DFT results

Fe$_4$Co$_5$Ni (space group P4/mmm, No. 123) was studied in PBEsol, where its atomic volume equals 10.8 Å³ per atom. Within GFN1-xTB (tight binding), hcp Ag (space group P63/mmc) (remark: without LO-TO splitting) is found to have a top zone-centre optical mode of 163 cm⁻¹. In5GaP6 (space group P3m1) (-0.75% uniaxial strain along [0001]) was studied in SCAN, where its hole effective mass m$_h$* harmonically averaged over directions equals 0.189 m₀. CeO (space group Fm-3m) was studied in MACE-MPA-0 (machine-learned potential), where its bulk modulus equals 183 GPa. Ni$_9$Al$_2$Ge (space group P4/mmm, No. 123) (+2.25% biaxial strain parallel to (100)) was studied in LDA (remark: doubtful), where its density of electronic states g(E) within roughly 0.4 eV on either side of the Fermi level equals 0.814 states/eV per atom and its spin polarization near the Fermi level equals -14.50 %. Within PBE, SrTl$_2$ (space group P6$_3$/mmc, No. 194) is found to have a density of electronic states g(E) within roughly 0.2 eV on either side of the Fermi level of 0.270 states/eV per atom. ZrSiC$_2$ (space group R3m, No. 160) was studied in PBE, where its average electron effective mass equals 0.48 m₀. Within HSE06@PBE, AlTaO$_4$ (space group C2/c, No. 15) is found to have a calculated minimum direct energy gap of 5.330 eV. GeSi$_2$O$_6$ (space group C222, No. 21) (+1% biaxial strain parallel to (010)) was studied in PBEsol, where its energy relative to the unstrained structure equals 1.468 meV atom⁻¹ and its mean in-plane stress σ$_∥$ (positive = tensile) equals 1.758 GPa. Within PBEsol, Sr₂CoMoO₆ (space group Fm3̄m, no. 225) (under an applied pressure of 2 GPa) is found to have a ρ$_{calc}$ of 5.995 g/cc and an average distance from each atom to its closest neighbor of 2.087 Å. BaAl$_2$ZrO$_6$ (space group P4/mmm, No. 123) was studied in PBE0@PBE, where its calculated minimum direct energy gap equals 4.793 eV. β-TaNO (space group P2$_1$/c, No. 14) was studied in PBE, where its unit cell dimension a equals 5.008 Å, its unit cell dimension b equals 5.066 Å, its cell parameter along the c axis equals 5.226 Å, its ρ$_{calc}$ equals 10.72 g/cc, its average distance from each atom to its closest neighbor equals 2.036 Å and its β (conventional cell) equals 99.70 degrees. In experiments on it, a = 4.967, b = 5.035, c = 5.183 Å (baddeleyite (monoclinic), 300 K, powder XRD, on the paper's own axes).